Computed values

compound	symmetry	system	theory	remark	result	experiment
NiAs-type MoN	P63/mmc	(10-10) surface, 5.0 Å film	DFT (PBEsol)	-	mean nearest-neighbor separation 2.065 Å; separation of the film's two opposite outermost atomic planes 3.637 Å; min. internuclear distance 2.065 Å	-
Fe3CoPdNi	No. 8	(010)-oriented surface, thickness t = 3.6 Å	DFT (PBEsol)	-	specific surface energy 2.51 J/m2	-
ordered ZnS0.5Te0.5	No. 156	(11-20)-oriented surface, thickness t = 4.0 Å	DFT (PBEsol)	-	mean nearest-neighbor separation 2.324 Å; separation of the film's two opposite outermost atomic planes 2.857 Å; min. internuclear distance 2.244 Å	-
Hf2TiSnS8	No. 8	2D sheet, thickness of 2 layers	DFT-LDA	doubtful	ionization energy 6.32 eV	-
LaNi2SnSi	No. 107	(100)-oriented surface, thickness t = 8.5 Å	DFT (PBE)	-	electronic density of states near the Fermi level (within about 0.2 eV) 0.656 states/eV per atom	-
Hf2Zr4C3N3	No. 12	(100)-oriented surface, thickness t = 9.8 Å	DFT (PBE)	-	electronic density of states near the Fermi level (within about 0.2 eV) 0.427 states/eV per atom	-
HfCoSi	No. 216	-	DFT (PBEsol)	-	elastic stiffness coefficient c12 116.5 GPa; elastic stiffness coefficient c44 38.23 GPa; highest spin moment of any atom 0.414 μB; Voigt-Reuss-Hill Poisson ratio ν_VRH 0.363; longitudinal sound velocity v_l (polycrystalline) 4.970 km s⁻¹; transverse sound velocity v_t of the polycrystalline aggregate 2.304 km s⁻¹	-
Ta3Ge5Si	No. 5	v_Ge[0] defect (next to 5 Ge and 5 Ta), supercell size: 27 atoms, reference: pure elements	r2SCAN+D3(BJ)	doubtful: it includes the strain energy of another functional's geometry	formation energy 1.49 eV	-
Mg2Zn2S3Te	Amm2	Al substituting for Zn, 1 in 8	DFT (PBE)	-	substitution energy E_sub 0.78 eV	-
CrTiN2	No. 166	Ta_Ti defect, 1 in every 7 substituted	WC	doubtful: it includes the strain energy of another functional's geometry	substitution energy E_sub 1.60 eV	-
rock-salt SnSe	Fm-3m	(110) surface, 8.4 Å film	DFT (PBEsol)	-	E_vac − E_CBM 3.93 eV	SnSe (orthorhombic (GeS-type, Pnma)): electron affinity = 4.03 eV ((100) face, photoemission plus optical absorption)
γ-gallium selenide	No. 160	-	HSE06@PBE	-	calculated E_gap 1.36 eV	band gap = 2.0 eV
NiAl4	No. 12	-	DFT (PBEsol)	-	unit cell dimension a 8.639 Å; cell length b 3.841 Å; unit-cell edge length c 6.109 Å	-
Hg4SnGeSe8	C2	-	DFT-LDA	doubtful: it includes the strain energy of another functional's geometry	enthalpy of formation -0.20 eV atom⁻¹	-
LaYSc2O6	Cm	(010) surface, 3.4 Å film	DFT-LDA	-	mean nearest-neighbor separation 2.002 Å; separation of the film's two opposite outermost atomic planes 2.799 Å; min. internuclear distance 1.921 Å	-
B2 NiGa	Pm-3m	-	DFT (PBE)	-	unit cell dimension a 2.921 Å	a = 2.887 Å
AuCu3-type YSn3	-	(111)-oriented surface, thickness t = 13.4 Å	DFT-LDA	-	workfunction 4.29 eV	-
TiCo6Ge6	No. 191	-	DFT (PBE)	-	electronic density of states near the Fermi level (within about 0.4 eV) 0.838 states/eV per atom	-
ordered Si0.5Ge0.5O2	No. 173	-	DFT (PBEsol)	-	enthalpy of formation -2.13 eV atom⁻¹	-
CoNi2Si6	Immm	(001) surface, 22.6 Å film	DFT (PBEsol)	-	specific surface energy 1.56 J/m2	-
Sc4AlInN6	No. 12	-	PET-OMAD-S+D3(BJ) (machine-learned potential)	-	transverse sound velocity v_t of the polycrystalline aggregate 5.210 km s⁻¹; Debye temperature derived from elastic moduli 779.8 K	-
zinc blende gallium bismuthide	-	-	DFT (PBEsol)	-	electronic density of states near the Fermi level (within about 0.2 eV) 0.108 states/eV per atom	-
As2Si3O9	No. 176	2D sheet, thickness of 2 layers	DFT-LDA	-	ionization energy 6.57 eV	-
Ga2AlP2As	No. 156	-	DFT-LDA	doubtful: it includes the strain energy of another functional's geometry	enthalpy of formation -0.42 eV atom⁻¹	-